B19 TiPd (Pmma, No. 51) | LDA | calculated energy band gap: 0.0 eV
wurtzite BP (P6₃mc, No. 186), under uniaxial strain of -3.6% in the [0001] direction | PBEsol (remark: without LO-TO splitting) | highest optical phonon frequency at Γ: 849 1/cm [measured: unstrained BP (zinc blende, F-43m): highest zone-centre phonon 794 cm⁻¹ (300 K, Raman scattering)]
Mg₃Hf₂TiIr₃Ga₃ (Imm2, No. 44), +2.4% equibiaxial strain in (001) | PBEsol (remark: without LO-TO splitting) | highest optical phonon frequency at Γ: 352 1/cm
Zr₂Co (I4/mcm, No. 140) | HSE06 | cell volume per atom: 18 Å3/atom [measured: volume 18.62 Å³/atom (diffraction)]